| compound | space group | method | remark | ΔHf [eV per atom] | observed |
|---|---|---|---|---|---|
| tetragonal Rb2Pb2H5Br | P4/mmm | PBE | - | -0.16 | - |
| rhombohedral BaPbF2I2 | R-3m | RPBE | - | -2.02 | - |
| trigonal TaVC | P3m1 | PBE | - | -0.53 | - |
| orthorhombic NiCu4Al7 | Pmmm | PBE | - | -0.15 | - |
| hexagonal TaNb5P6 | P-6 | PBE | doubtful: it includes the strain energy of another functional's geometry | -0.51 | - |
| trigonal HfZr2TaN4 | P3m1 | PBE | - | -1.52 | - |
| orthorhombic ordered In0.5Ga0.5Se | I222 | PET-OMAD-S (machine-learned potential) | - | -0.41 | - |
| hexagonal LaZn5 | P6/mmm | PBE | doubtful: it includes the strain energy of another functional's geometry | -0.28 | formation enthalpy = -188 kJ/mol (give or take 0.039, at 298 K, by solution calorimetry in tin) |
| rhombohedral Rb2TeCl3I3 | R3m | PET-OMat-S (machine-learned potential) | - | -1.17 | - |
| triclinic La3Y3TaNbSe14 | P1 | PBE | doubtful: it includes the strain energy of another functional's geometry | -1.47 | - |
| Sr2TiPbO6 | P4/mmm | PBE | - | -2.34 | - |
| trigonal indium(III) arsenate | P3121 | WC | doubtful: it includes the strain energy of another functional's geometry | -1.30 | InAsO4 (phase not stated): formation enthalpy = -233.8 kcal/mol, or -1.69 eV/atom (298 K) |
| Zn3PSb | Pmm2 | PBEsol+D3(BJ) | doubtful: it includes the strain energy of another functional's geometry | 0.07 | - |
| ZrTiCu2 | P4mm | PBEsol | - | -0.07 | - |
| trigonal ScGaAlN3 | P3m1 | r2SCAN | doubtful: it includes the strain energy of another functional's geometry | -1.20 | - |
| rhombohedral ordered YGa0.5Al0.5O3 | R3 | MACE-MPA-0 (machine-learned potential) | - | -3.04 | - |
| monoclinic Cd5ZnO6 | Cm | MACE-MPA-0 (machine-learned potential) | - | -1.18 | - |
| trigonal WSi2C3 | P3m1 | PBEsol | doubtful: it includes the strain energy of another functional's geometry | 0.05 | - |
| rhombohedral ordered Si0.5Sn0.5 | R3m | PBE | - | 0.19 | - |
| Ca2IrO4 | Cmce | rSCAN | doubtful: it includes the strain energy of another functional's geometry | -2.24 | - |
| monoclinic YScIn2N4 | Pm | r2SCAN | - | -1.01 | - |
| monoclinic ordered W0.75Mo0.25Te2 | Pm | LDA | doubtful: it includes the strain energy of another functional's geometry | -0.16 | - |
| SrCaRuO4 | I4mm | PBEsol | - | -2.18 | - |
| trigonal Rh2Ni | P-3m1 | PBEsol | - | 0.05 | - |
| monoclinic Mg5Sn2O7 | C2/m | PBEsol | - | -2.19 | - |
| HfTiSiGeO8 | I-4m2 | LDA | - | -3.11 | - |
| tetragonal magnesium zirconium trioxide | P4mm | LDA | doubtful: it relaxed to a cell whose proportions differ from the given one's by over 8% | -3.15 | - |
| monoclinic LaLuNb2O8 | C2 | PBE | doubtful: it includes the strain energy of another functional's geometry | -3.17 | - |
| tetragonal AGS | P-4m2 | LAK | doubtful: it includes the strain energy of another functional's geometry | -0.71 | AgGaS2 (I-42d): formation enthalpy = -302.8 kJ/mol, or -0.7846 eV/atom (298 K, EMF) |
| Ba2ZnAs2 | Ibam | PBEsol | - | -0.97 | - |
| Au4Al5Sn3 | P-42m | PET-OMat-S (machine-learned potential) | - | -0.29 | - |
| InGa2P3 | C2221 | PBEsol | - | -0.32 | - |